Simulation summary

compound & symmetry & case & expt. & method & calculated energy band gap [eV] \\
\hline
HAsO3 & C2/c, monoclinic & - & - & HSE & 4.74 \\
HfPtSn & F-43m & - & - & HSE & 1.24 \\
Sc16PdSr7Se32 & P-1, triclinic & - & - & HSEsol & 0.98 \\
AgYF4 & Cm, monoclinic & - & - & HSE & 4.76 \\
Ga4BaO7 & P63/m, hexagonal & - & - & r²SCAN & 3.82 \\
Ga15ZnCu15CaTe32 & P1, triclinic & - & - & r²SCAN & 0.68 \\
TaHf4ScO12 & Cmm2, orthorhombic & - & - & HSE & 5.27 \\
PtFe2Si & F-43m, cubic & - & - & r²SCAN & 0.00 \\
orthorhombic Y2TiO5 & Pnma & - & - & HSE & 5.25 \\
1T-HfSe2 & - & - & band gap = 1.1 eV & r²SCAN+D4 & 0.85 \\
LiZnAsS4 & I-4 & - & - & r²SCANh & 3.05 \\
RuMg2Br6 & R-3, rhombohedral & - & - & r²SCAN+rVV10 & 1.98 \\
VCu2CsTe4 & Pma2, orthorhombic & - & - & HSE & 1.06 \\
TiCu2BaS4 & Pbcm, orthorhombic & - & - & HSE & 2.41 \\
AlBeAgTe3 & C2221, orthorhombic & - & - & HSE & 2.41 \\
Ca3Co2O6 & R-3c & - & Ca3Co2O6 (R-3c): band gap = 1.35 eV (film, UV-visible absorption) & HSE & 2.43 \\
CrMnN2 & P4/mmm, tetragonal & - & - & HSE & 0.00 \\
Mo2Te3Se & Pm, monoclinic & - & - & HSE & 0.00 \\
Ru8Ti5Ge3 & Pm-3m, cubic & - & - & r²SCAN & 0.18 \\
Ce2Sr3O6 & C2/m, monoclinic & - & - & HSE & 2.64 \\
AlZn4Cd11PTe15 & Cm, monoclinic & - & - & HSE & 1.63 \\
WPN & P63mc, hexagonal & start: r²SCAN & - & GW (G₀W₀@r²SCAN) & 1.46 \\
AgBiCr4O14 & I4 & - & - & G0W0 with spin-orbit coupling & 3.21 \\
Al2Ni8Si & P4/mmm, tetragonal & - & - & r²SCAN & 0.00 \\
Ca3Mn2C5N10 & C2/m, monoclinic & - & - & HSE & 4.14 \\
Ti30WMo6N39 & P1 & - & - & r²SCAN & 0.00 \\
K2Cu2ThS4 & C2/m & - & band gap = 2.17 eV (optical measurement) & HSE & 2.09 \\
OsSi2P4 & P21, monoclinic & - & - & DD-r²SCANH with spin-orbit coupling & 1.42 \\
HP1-SiS2 & P21/c & - & - & r²SCAN & 3.62 \\
Sn6Cu5Sb2 & R-3m, rhombohedral & - & - & r²SCAN+rVV10 & 0.00 \\
TiInCuS4 & P4122, tetragonal & - & - & HSE & 0.96 \\
WSn3Se5 & Pc, monoclinic & start: r²SCAN & - & GW (G₀W₀@r²SCAN) & 1.14 \\